Simulation summary

compound & space group & case & experiment & functional & remark & atomic volume [A^3/atom] \\
\hline
EuAuGe & P$\bar{6}$m2 & - & EuAuGe (Imm2): volume = 22.27 Å³/atom (diffraction) & PET-OMat-S (machine-learned potential) & doubtful: it relaxed to a cell whose proportions differ from the given one's by over 8% & 23.8 \\
ordered Ga$_{0.25}$Al$_{0.75}$N & P$\bar{4}$3m & - & - & GGA-PBEsol & - & 10.7 \\
Cd$_{2}$Zn$_{2}$S$_{3}$Se & R3m & - & - & GGA-PBEsol & - & 22.7 \\
ordered InP$_{0.125}$As$_{0.875}$ & R3m & - & - & r²SCAN & - & 28.1 \\
Ga$_{2}$In$_{2}$As$_{2}$PSb & P2 & - & - & LDA & - & 25.6 \\
MgCu$_{2}$SiSe$_{4}$ & Pmn2$_{1}$ & under uniaxial strain of -1.2% in the [010] direction & unstrained MgCu2SiSe4 (Pmn21): volume = 21.98 Å³/atom (293 K, diffraction) & LDA & - & 21.2 \\
ZnPt & Pm-3m & - & ZnPt (P4/mmm): volume = 14.40 Å³/atom (diffraction) & LDA & - & 13.5 \\
Ba$_{2}$ZrFeO$_{6}$ & Fm$\bar{3}$m & - & - & r²SCAN & - & 13.4 \\
MgAs$_{4}$ & P2$_{1}$/c & - & MgAs4 (P41212): volume = 22.91 Å³/atom (diffraction) & HSE06 & - & 23.4 \\
Sc2InN3 & Immm & at 15 GPa & - & PET-OMat-S (machine-learned potential) & - & 11.2 \\
V$_{3}$ZnCu & I4mm & - & - & GGA-PBEsol & - & 12.8 \\
SnPb₃STeSe₂ & Pmm2 & uniaxially strained by +2% along [100] & - & PET-OMat-S (machine-learned potential) & - & 30.7 \\
GaGeSb & R$\bar{3}$m & - & - & MACE-MPA-0 (machine-learned potential) & - & 28.0 \\
Ca$_{2}$IrRhN$_{2}$ & Pmmm & - & - & r2SCAN+SOC & - & 16.2 \\
CuAlCl4 & I-4 & - & CuAlCl4 (Pna21): volume = 25.06 Å³/atom (293 K, diffraction) & Hartree-Fock & - & 35.2 \\
MgCd$_{3}$S$_{3}$Se & P3m1 & (0001) plane strained biaxially by +2.4% & - & r²SCAN & - & 26.2 \\
SrAlSiP$_{3}$ & P2$_{1}$ & - & - & vdW-DF2 & - & 25.2 \\
Ti$_{2}$NiAu & P4mm & - & - & HSE06 & - & 15.0 \\
Sn$_{2}$SiS$_{2}$Se$_{4}$ & P3m1 & pressure: 3 GPa & - & LDA & - & 20.8 \\
CdHg$_{5}$S$_{4}$Te$_{2}$ & P3m1 & under uniaxial strain of +3% in the [11$\bar{2}$0] direction & - & PET-MAD-S 1.6+D3(BJ) (machine-learned potential) & - & 28.6 \\
GeSi$_{5}$ & Imm2 & - & - & GFN1-xTB (tight binding) & - & 22.4 \\
MgNb$_{2}$O$_{6}$ & C2/m & - & MgNb2O6 (Pbcn): volume = 11.31 Å³/atom (diffraction) & r²SCAN & - & 12.4 \\
Cu$_{2}$Te$_{2}$S & C2/m & - & - & r²SCAN & - & 22.7 \\
TlInCd$_{2}$F$_{4}$Cl$_{2}$ & I4mm & pressure: 2 GPa & - & r²SCAN & - & 20.3 \\